## C28H24N2O4Se4 in P-1
r²SCAN+rVV10 results
calculated smallest direct gap: 1.267 eV

## Zn4Be3S6Se in R3m
PET-OMat-S (machine-learned potential) results
shear modulus (Hill average): 40.34 GPa
Young's modulus (Hill average): 102.5 GPa
elastic constant C11: 131.9 GPa
elastic constant C12: 46.00 GPa
elastic constant C13: 39.89 GPa
elastic constant C33: 157.2 GPa

## K$_2$CdCl$_2$Br$_2$ in I4/mmm, #139
SCAN results
mean electron mass: 0.47 electron masses

## PbZrF6 in Cmme
HLE16 results
calculated smallest direct gap: 5.712 eV

## Nb4Fe4Ru4Al3Ga in P-43m
PBEsol+DMFT results
largest lasting moment of a d shell in the paramagnet: 0.054 μB
largest instantaneous moment of a d shell: 1.698 μB

## R-Nb$_2$O$_5$ in C2/m, #12
GLLB-SC results
mean electron mass: 0.77 electron masses
experiment: Nb2O5 (phase not stated): electron mass = 3 m_e (density-of-states)

## wurtzite HgTe in P6$_3$mc, #186
optPBE-vdW results
energy of formation: -0.1 eV per atom
experiment: HgTe (F-43m): formation enthalpy = -7.6 kcal/mol (298 K)

## C$_7$H$_9$NO$_2$S in P1, #1
rVV10 results
remark: doubtful: the cell isn't fully relaxed
volume: 10 Å³ per atom
experiment: volume = 10.14 Å³/atom (295 K, diffraction)

## Y$_2$ScZn$_6$Al$_6$ in Fmmm, #69, under uniaxial strain of +2.4% in the [001] direction, other dimensions fixed
HISS results
calculated band gap: 0.0 eV

## LaNiNb$_2$O$_7$Cl in P4/mmm, #123
AM05 results
density of states within about 0.4 eV of the Fermi level: 0.392 states/eV per atom
spin polarisation near the Fermi level: -41.95 %
largest spin moment on one atom: 0.594 μB

## Ca$_3$Hg$_2$As$_4$ in C2/m, #12, in the Ca$_3$Zn$_2$As$_4$ lattice
r2SCAN results
elastic Debye temperature: 266.8 K

## Sr2Ag2NiO2Se2 in I4/mmm
HSE06 results
remark: doubtful
calculated band gap: 0.5 eV